First-principles data

AuAg, (11-20) film, about 9 Å thick ({110} on the underlying cubic axes), with Pd for the outermost Ag; PBE; work function 4.8 eV
Y3Ag3PbSi2 in P-6; PBE; formation energy -0.5 eV/atom
Bi4Sb2Te9 in C2/m, sheet, 1 layer; PET-MAD-S 1.6+D3(BJ) (machine-learned potential); cleavage energy 0.3 J/m2
HfSSe in P3m1, free-standing 2D crystal, 2 ML; r2SCAN (remark: doubtful); ionization energy 6.1 eV
SnSi3Ge4 in Cm, Ga substituting for Si (next to 3 Ge and 1 Si), 16.7% Ga; RPBE; calculated gap between filled and empty levels 0.000 eV
scandium indium nitride (ScInN2) in R-3m, Mg_In defect, +1.6% biaxial strain in the (0001) plane (cubic {111}), 1 in 7 substituted; MACE-MPA-0 (machine-learned potential); substitution energy -2.7 eV
Hf3WSi8 in Amm2, Ta substituting for Hf (site 2 of 2), 1 in 12; r2SCAN (remark: doubtful: the cells may differ in a second way, such as a distortion that only some of them made, so their differences needn't come from the stated change); substitution energy 0.8 eV
Ga3As2Sb in I-4m2; r2SCAN+D3(BJ); calculated smallest direct gap 0.467 eV
zircon-type scandium orthoarsenate in I41/amd; PBEsol; static dielectric constant 13
SiO2 in P3121, neutral H interstitial, 27-atom cell; r2SCAN; net spin moment of the cell 1 μB; largest spin moment on one atom 0.077 μB
Zr3Se2S4, free-standing 2D crystal; PBE; ionization energy 6.1 eV
face-centered cubic cobalt metal, (111)-oriented surface, slab thickness = 6.1 Å; PBE; mean distance to the nearest neighbour 2.466 Å; distance between the film's outermost nuclei 4.003 Å; shortest distance between two atoms 2.466 Å
TiP2S6 in Fdd2; PBE; calculated widest gap near the Fermi level 1.403 eV; calculated gap between filled and empty levels 1.403 eV
GaSe in P-6m2, sheet, 4 layers; HSE06@PBE; calculated smallest direct gap 1.788 eV; vs experimental value: bulk GaSe (P-6m2): smallest direct gap 2.13 eV (10 K, quoted from Cingolani 1988)
cesium lutetium sulfide (CsLuS2) in P63/mmc, (11-20)-oriented surface, slab thickness = 9.9 Å; PBEsol; ionization energy 4.0 eV
lithium silver niobium sulfide (Li2AgNbS4) in P-42m; WC (remark: doubtful); hole mass (harmonic mean over directions) 1.472 m_e
intermetallic WAl2 in Cmmm, (100)-oriented surface, slab thickness = 7.3 Å; LDA; work function 4.7 eV
ilmenite-type zinc metatitanate; SevenNet-l3i5 (machine-learned potential); formation energy -2.4 eV/atom; vs experimental value: formation enthalpy -309.1 kcal/mol (298 K)
hafnium zirconate (HfZrO4) in P-421m, (001)-oriented surface, slab thickness = 12.9 Å; HSE06@PBE; calculated smallest direct gap 5.544 eV
Al2TeSe in R3m; PBE+D3(BJ); formation energy -0.4 eV/atom
Li6VPO8 in Pm; PET-OMat-S (machine-learned potential); bulk modulus 66 GPa
rock-salt NaCl, (110)-oriented surface, slab thickness = 9.9 Å; PBE+D3; calculated band gap 4.2 eV; vs experimental value: bulk NaCl (rocksalt, Fm-3m): band gap 8.4 eV (80 K, direct, Γ15(3/2)-Γ1 interband threshold, optical absorption)
In4AlP3As2 in R3m, (11-20)-oriented surface, slab thickness = 4.2 Å; PBE; ionization energy 5.4 eV
intermetallic RhBi, thin film exposing the (10-10) face, approximately 7 Å thick, with Zn on the outermost Bi sites; RPBE (remark: doubtful); density of states within about 0.2 eV of the Fermi level 0.483 states/eV per atom